DFT results

We ran r2SCAN on the (010) face of AgCuAl [Imm2] (7.9-Å-thick slab) (remark: doubtful: it includes the strain energy of another functional's geometry) and found that its specific surface energy is 1.4 J m⁻². We ran PBEsol on Hg2GeSe4 [C2] and found that its V/N is 26 Å³ per atom. Experimentally, Hg2GeSe4 (I-4) has a volume of 25.87 Å³/atom (150 K, diffraction). When the (001) surface of FeAsS [P21/c] (10.7 Å film) is calculated with PBEsol (remark: doubtful), the theoretical Eg is 0.0 eV. Experimentally, bulk FeAsS (P21/c) has a band gap of 0.78 eV. We ran SCAN on the (100) face of t-hafnium dioxide (9.0-Å-thick slab) and found that its theoretical Eg is 3.5 eV. In experiments on bulk HfO2 (monoclinic, P21/c), the band gap is 5.7 eV. When SrMgHfTiO6 [Pmm2] is calculated with PBE+U, the me* is 0.79 m0. When the (11-20) face of PtNiTe2 [R3m] (5.8-Å-thick slab) is calculated with PBEsol, the mean nearest-neighbour distance is 2.501 Å, the film thickness t from the outermost nuclear positions is 4.262 Å and the shortest nearest-neighbor distance is 2.420 Å. When Sn3PtSe8 [R-3m] is calculated with r2SCAN (remark: doubtful: it includes the strain energy of another functional's geometry), the ΔHf is -0.4 eV atom⁻¹. When zinc-blende ZnS is calculated with PET-OMAD-S+D3(BJ) (machine-learned potential), the ΔHf is -0.9 eV atom⁻¹. As measured, ZnS (F-43m) has a formation enthalpy of -206 kJ/mol (sphalerite, 298 K). When the (11-20) face of CuAgBr2 [R3m] (4.1-Å-thick slab) is calculated with PBEsol, the mean nearest-neighbour distance is 2.406 Å, the film thickness t from the outermost nuclear positions is 2.693 Å and the shortest nearest-neighbor distance is 2.345 Å. We ran PBE on the (010) face of Zr2NbN3 [Immm] (6.8-Å-thick slab) and found that its specific surface energy is 1.3 J m⁻². We ran PBE on the (11-20) face of ordered Ga0.25Al0.75P0.25As0.75 [R3m] (6.0-Å-thick slab) and found that its CBM depth below vacuum is 5.0 eV. When the (010) face of TaMo3N4 [C2/m] (4.3-Å-thick slab) is calculated with PBEsol, the theoretical Eg is 0.0 eV. We ran PBEsol on a tantalum-on-titanium substitution in anatase (titanium(IV) oxide) (substitution level 1/10) and found that its lattice parameter along the a axis is 3.804 Å, its c-axis lattice parameter is 9.543 Å, its ⟨d⟩ from the doped site to its 6 NNs is 1.975 Å and its change in average atomic volume is 1.403 %. When a neutral Te-on-Se antisite (site 1 of 2) in a sheet of MoSeTe (36-atom cell) is calculated with HSE06@PBE (remark: doubtful), the ionisation energy is 5.1 eV. We ran PBE on the (11-20) face of PtCuAl3 [P3m1] (6.4-Å-thick slab) and found that its E_vac − EF is 4.6 eV. When the (001) face of AgCuSn [I4/mmm] (18.9-Å-thick slab) is calculated with PBEsol, the E_vac − EF is 4.5 eV. We ran RPBE+D3 on the (001) surface of BeO [P42/mnm] (12.1 Å film) (remark: doubtful: it includes the strain energy of another functional's geometry) and found that its specific surface energy is 2.5 J m⁻². We ran r2SCAN on a sheet of TiSn2S6 (remark: doubtful: it includes the strain energy of another functional's geometry) and found that its ΔHf is -0.8 eV atom⁻¹. When Co2Ni2Cu [Immm] is calculated with EAM (force field), the frequency of the lowest Γ-point optical mode (negative values denote imaginary frequencies) is 103.3 cm⁻¹. When the (111) face of Na2PtH6 [Fm-3m] (12.5-Å-thick slab) is calculated with r2SCAN, the theoretical Eg is 4.2 eV. We ran PBE on the (010) face of NiAgAl2 [C2/m] (7.1-Å-thick slab) and found that its theoretical Eg is 0.0 eV. When a sheet of dithallium oxide (Tl2O) [R-3m] (2L) is calculated with rev-vdW-DF2, the CBM depth below vacuum is 4.0 eV. We ran TPSS on a gallium-on-tungsten substitution in a sheet of ordered W0.5Mo0.5S2 (25% Ga-doped) (remark: doubtful: the moment doesn't fit the electron count, so bands are partly filled on this k-mesh) and found that its net spin magnetic moment per cell is 0.556 Bohr magnetons and its highest spin moment of any atom is 0.117 Bohr magnetons. We ran PBEsol on the neutral calcium vacancy in CaNi2P2 [I4/mmm] (pure-element reservoirs, 25-atom supercell) and found that its defect formation enthalpy ΔHf is 3.4 eV.